Task: estimate the revPBE result for BaAl2HfO6 (space group Imm2).
Answer: hole mass (harmonic mean over directions) 1.191 m_e

Q: What does MACE-MPA-0 (machine-learned potential) give for SiO2 (silica) (space group Pna2_1) (applied [100]–[010] shear of +2.25%)?
A: The energy relative to the unstrained cell is 0.616 meV/atom and the shear stress is 0.565 GPa.

Task: estimate the DFT-PBEsol result for CoNi3Ge2Si2 (space group Pm) (-3% [010] uniaxial strain).
Answer: lattice constant a 5.335 Å, lattice constant b 3.180 Å, lattice constant c 5.806 Å, density 7.359 g/cm³, mean distance to the nearest neighbour 2.286 Å and shortest distance from Co to its first shell of neighbours 2.272 Å

Task: estimate the PET-OMat-S (machine-learned potential) result for 51R-silicon carbide ((0001) biaxial strain, ε = +1.6%).
Answer: volume 10.8 Å³ per atom
As measured, unstrained SiC (51-layer polytype, R3m) has a volume of 10.34 Å³/atom (diffraction).

Q: What does PBE+D3(BJ) give for K2PbCuCl6 (potassium lead copper chloride) (space group Fm-3m) (remark: doubtful)?
A: The density of states within about 0.2 eV of the Fermi level is 0.186 states/eV per atom.

Q: What does DFT-r2SCAN give for SnSi3Ge4 (space group Pmm2) (under biaxial strain of -4.5% in the (001) plane, other dimensions fixed)?
A: The mean distance to the nearest neighbour is 2.355 Å, the shortest distance from Sn to its first shell of neighbours is 2.523 Å and the longest distance from Sn to its first shell of neighbours is 2.539 Å.

Q: What does DFT-PBEsol give for LaNi2Si3 (lanthanum nickel silicide) (space group P6/mmm) ((0001) biaxial strain, ε = +2.4%)?
A: The lattice constant a is 5.316 Å, the lattice constant c is 3.752 Å, the density is 6.159 g/cm³, the mean distance to the nearest neighbour is 2.531 Å, the shortest distance from La to its first shell of neighbours is 3.069 Å and the longest distance from La to its first shell of neighbours is 3.253 Å.

Q: What does PET-OMat-S (machine-learned potential) give for intermetallic YZnIn (space group Imma)?
A: The lowest optical phonon at the zone centre (negative if imaginary) is 35.71 cm⁻¹.

Task: estimate the AM05 result for ZrTi2Ta2N5 (zirconium titanium tantalum nitride) (space group R3m).
Answer: density of states within about 0.2 eV of the Fermi level 0.413 states/eV per atom

Q: What does rSCAN give for intermetallic NbRu2Mn (space group Fm-3m)?
A: The magnetic moment is 1.06 μB per atom.

Task: estimate the MACE-MPA-0 (machine-learned potential) result for ReO3 (space group P6322) (-3% biaxial strain in the (0001) plane).
Answer: volume 11.5 Å³ per atom
Experimentally, unstrained ReO3 (Pm-3m) has a volume of 13.02 Å³/atom (diffraction).

Q: What does DFT-PBEsol give for Fe2W Laves phase (applied [0001]–[1-100] shear of +2.4%) (remark: doubtful)?
A: The magnetic moment is 0.40 μB per atom.

Task: estimate the LDA+U result for Mg4GeSnO8 (space group P2/m) (in the unit cell of Mg4HfSnO8).
Answer: hole mass (harmonic mean over directions) 1.742 m_e

Q: What does DFT (LDA) give for intermetallic TaTiRu2 (space group P4/mmm) ((100) biaxial strain, ε = -3%)?
A: The calculated band gap is 0.00 eV.

Task: estimate the HSE06@PBE result for Mg3SeTe2 (space group Imm2) ((010) biaxial strain, ε = +2.25%).
Answer: calculated band gap 2.86 eV

Q: What does DFT (LDA) give for ZrSnTe (zirconium tin telluride) (space group P4/nmm) (in the unit cell of ZrGeTe) (remark: without LO-TO splitting)?
A: The highest zone-center phonon is 253 cm⁻¹.

Task: estimate the MACE-MPA-0 (machine-learned potential) result for SnPb5C4Ge2 (space group P3m1) (at p = 1 GPa).
Answer: volume 21.7 Å³ per atom

Q: What does PET-OMat-S (machine-learned potential) give for TiPtSi2 (titanium platinum silicide) (space group Pmmm) (-1.2% [010] uniaxial strain)?
A: The energy relative to the unstrained cell is 0.480 meV/atom and the uniaxial stress, positive in tension is -0.222 GPa.

Q: What does vdW-DF-C09 give for BiVO4 (bismuth vanadate) (space group I-4m2) (at p = 5 GPa)?
A: The calculated band gap is 0.00 eV.

Task: estimate the DFT (LDA) result for AuSbTeSe (space group R3m).
Answer: density of states within about 0.2 eV of the Fermi level 0.342 states/eV per atom and mean Fermi velocity 8.735 10⁵ m/s

Task: estimate the MACE-MPA-0 (machine-learned potential) result for intermetallic RhCo6Ni5 (space group P3m1) (-0.8% [0001] uniaxial strain).
Answer: energy relative to the unstrained cell 0.719 meV/atom and uniaxial stress, positive in tension -2.559 GPa

Task: estimate the LAK result for AuZn3 (space group P-6m2) (remark: doubtful: it includes the strain energy of another functional's geometry).
Answer: formation energy -0.01 eV per atom
In experiments on AuZn3 (Pm-3n), the formation enthalpy is -93.8 kJ/mol (298 K).

Q: What does PET-MAD-S 1.6 (machine-learned potential) give for HgMgSeTe (space group R3m)?
A: The formation energy is -0.76 eV per atom.

Task: estimate the MACE-MPA-0 (machine-learned potential) result for W2Mn3Si (tungsten manganese silicide) (space group P6_3/mmc).
Answer: volume 12.4 Å³ per atom